Crystal; Space group; Case; Method; Remark; Result; experiment
V2W4C3N3; No. 156; using the Nb2W4C3N3 cell parameters; PET-OMat-S (machine-learned potential); -; bulk modulus 251 GPa; -
Cs2UI6; No. 225; -; LDA+U; -; maximum site-projected spin moment 2.159 μ_B; -
ZnPbTi4N2; No. 187; biaxially strained by -0.8% in the (0001) plane; CHGNet 0.3.0 (machine-learned potential); -; mean atomic volume 14.3 A^3/atom; -
Mg3Sn4GeO8; No. 6; at 6 gigapascals; HSE06 hybrid DFT; -; computed E_g^dir 0.998 eV; -
CuAg3Hg2Si2S8; No. 1; -; HSE06 hybrid DFT; -; maximum distance from Si to its first-shell neighbors 2.151 Å; -
Sc2Zn5Pb; Amm2; -; DFT (PBEsol); -; enthalpy of formation -0.25 eV atom⁻¹; -
Fe2Si (diiron silicide); No. 189; -; DFT (PBEsol); -; "near-Fermi-level density of states (DOS, window half-width ≈ 0.2 eV) 0.683 states/eV per atom; spin polarization ratio near the Fermi energy -53.69 %; maximum site-projected spin moment 2.172 μ_B"; -
CeV2; No. 191; -; r2SCAN meta-GGA; without LO-TO splitting; ω_max(Γ) 204 cm⁻¹; -
hafnium indium carbide MAX phase; -; uniaxial [1-100] strain of -2%; DFT (PBEsol); -; computed energy band gap 0.00 eV; unstrained Hf2InC (211 MAX phase, P63/mmc): band gap 0 eV (a metal, no gap)
VMnIrCo; No. 47; -; DFT-LDA; without LO-TO splitting; ω_max(Γ) 256 cm⁻¹; -
Co4Hf2Si3Ge; Amm2; -; HSE06 hybrid DFT; -; mean atomic volume 13.2 A^3/atom; -
thortveitite (scandium disilicate); -; at 3 gigapascals; HSE06 hybrid DFT; -; "computed E_g^dir 6.661 eV; reciprocal of the direction-averaged inverse hole effective mass 2.869 m_e"; -
MnFe2Si; Fm-3m; +3% biaxial strain in the (001) plane; DFT-LDA; -; mean atomic volume 10.4 A^3/atom; unstrained MnFe2Si (Fm-3m): volume 10.92 Å³/atom (diffraction)
triclinic CuWO4; P-1; +2% uniaxial strain along [001]; r2SCAN meta-GGA; -; "near-Fermi-level density of states (DOS, window half-width ≈ 0.4 eV) 0.340 states/eV per atom; E_strain 0.972 meV per atom; uniaxial stress σ (positive in tension) 1.681 GPa"; -
Li2GeTe3; No. 8; ordered Cm structure; r2SCAN meta-GGA; -; mean atomic volume 29.2 A^3/atom; -
C5H6N2O4; No. 2; biaxially strained by +1% in the (010) plane; HSE06+D3; -; mean atomic volume 9.6 A^3/atom; unstrained C5H6N2O4 (P-1): volume 9.88 Å³/atom (293 K, diffraction)
LiInGa4Se8; No. 111; -; PBEsol0; -; computed E_g^dir 2.419 eV; -
Bi2ScS4Cl; C2/m; -; LAK; doubtful: it includes the strain energy of another functional's geometry; enthalpy of formation -1.13 eV atom⁻¹; -
PbAt2; No. 166; -; rVV10; -; enthalpy of formation -0.69 eV atom⁻¹; -
CrPd2Ag6; No. 12; -; vdW-DF-C09; doubtful: it includes the strain energy of another functional's geometry; enthalpy of formation 0.07 eV atom⁻¹; -
Mg4ZnHgAs4; No. 156; uniaxial strain ∥ [0001]: -4.5%, transverse dimensions constant; HSE06 hybrid DFT; -; computed energy band gap 0.60 eV; -
ZnGeTe; No. 156; -; DFT-LDA; -; enthalpy of formation 0.06 eV atom⁻¹; -
Ag2CdSnSTe3; No. 8; 50% unlike-species pairs, Cm ordering; MS-B86bl; doubtful: it includes the strain energy of another functional's geometry; energy relative to the Cm ordering with 67% unlike pairs 0.825 meV per atom; -
Fe2CoPd3; No. 10; -; optB88-vdW+SOC; -; "near-Fermi-level density of states (DOS, window half-width ≈ 0.2 eV) 0.965 states/eV per atom; maximum site-projected spin moment 2.934 μ_B; largest orbital moment magnitude on any atom 0.113 μ_B"; -
In2CS; No. 122; uniaxial [110] strain of +4.5%; MACE-MPA-0 (machine-learned potential); -; "E_strain 7.792 meV per atom; uniaxial stress σ (positive in tension) 2.588 GPa"; -
Ti5Pb3; No. 65; -; PET-OMat-S (machine-learned potential); -; enthalpy of formation 0.03 eV atom⁻¹; -
Ba3SrFe2S9; No. 156; -; DFT (PBEsol); not the ground state; lowest zone-centre optic mode frequency (negative when imaginary) -158.0 cm⁻¹; -
PtNi7Ge4; No. 164; -; DFT (PBEsol); -; mean atomic volume 11.9 A^3/atom; -
Be2Mg3Se2Te3; No. 160; -; PET-OMat-S (machine-learned potential); -; mean atomic volume 26.8 A^3/atom; -
Mg2Mn2S3Se; R3m; -; PBEsol+DMFT; not the ground state; "highest long-lived on-site d-electron moment in the paramagnetic (PM) phase 4.806 μ_B; largest unscreened (instantaneous) d-shell local moment 4.826 μ_B"; -
W4NbMo5; P4/mmm; -; HSE06 hybrid DFT; doubtful; near-Fermi-level density of states (DOS, window half-width ≈ 0.2 eV) 0.452 states/eV per atom; -
RbCuMnTe2; I-4m2; -2.4% uniaxial strain along [001]; MACE-MPA-0 (machine-learned potential); -; "E_strain 1.331 meV per atom; uniaxial stress σ (positive in tension) -0.582 GPa"; -